Computed values

With PBEsol, we obtain for WCuAl4 [Cmme] a mean atomic volume of 16.4 Å^3/atom. Calculations on GeSi3 [Pmma] with MACE-MPA-0 (machine-learned potential) yield a mean atomic volume of 21.0 Å^3/atom. Calculations on AlGaN2 [Cm] with MACE-MPA-0 (machine-learned potential) yield a mean atomic volume of 11.2 Å^3/atom. With PBEsol, we obtain for RuNiAl2 [P4/mmm] a mean atomic volume of 12.5 Å^3/atom. With PET-OMat-S (machine-learned potential), we obtain for CdZnSeTe [R3m] a mean atomic volume of 29.7 Å^3/atom. With PET-OMAD-S+D3(BJ) (machine-learned potential), we obtain for Sb8Se5S7 [Pm] a mean atomic volume of 23.0 Å^3/atom. With LDA, we obtain for LaNdB8C4 [I4/mmm] (remark: not the ground state) a mean atomic volume of 9.0 Å^3/atom. Calculations on NbW3S4Te4 [R3m] with PBE+D3(BJ) yield a mean atomic volume of 20.8 Å^3/atom. Calculations on Au2InGa2 [P63/mmc] with SevenNet-l3i5 (machine-learned potential) yield a mean atomic volume of 21.3 Å^3/atom. Calculations on Mg2AsBr [R-3m] with PBE+D3 yield a mean atomic volume of 22.9 Å^3/atom. With r2SCAN, we obtain for Si4SnGe3 [P-43m] a mean atomic volume of 22.7 Å^3/atom. With SevenNet-l3i5 (machine-learned potential), we obtain for GeSiO4 [P21/c] a mean atomic volume of 8.8 Å^3/atom. Calculations on MgZnSiO4 [Imma] with PBE yield a mean atomic volume of 9.9 Å^3/atom. With PBEsol, we obtain for zircon-type ScAsO4 [I41/amd] a mean atomic volume of 11.6 Å^3/atom. With PBEsol, we obtain for Y2ScGaN4 [C2/m] a mean atomic volume of 12.5 Å^3/atom. Calculations on Ga4Al2N4SbP [Cm] with MACE-MPA-0 (machine-learned potential) yield a mean atomic volume of 16.4 Å^3/atom. Calculations on In2Ga3AlSb2As4 [Cm] with PBEsol yield a mean atomic volume of 26.4 Å^3/atom. Calculations on GaAs [P63/mmc] with PBE yield a mean atomic volume of 19.9 Å^3/atom. Measurements on GaAs (F-43m) find a volume of 22.59 Å³/atom (diffraction). With GFN1-xTB (tight binding), we obtain for InGa3Al2P6 [C2] a mean atomic volume of 22.5 Å^3/atom. With Tersoff (force field), we obtain for Si3C5 [P-43m] a mean atomic volume of 9.5 Å^3/atom. Calculations on hafnium titanate [P-421m] with PBEsol yield a mean atomic volume of 11.3 Å^3/atom. With Stillinger-Weber (force field), we obtain for HgZnSeTe [P3m1] a mean atomic volume of 28.2 Å^3/atom. Calculations on beta-AlPt with EAM (force field) yield a mean atomic volume of 15.4 Å^3/atom. With PBE, we obtain for PbAs2O6 [P-31m] a mean atomic volume of 13.2 Å^3/atom.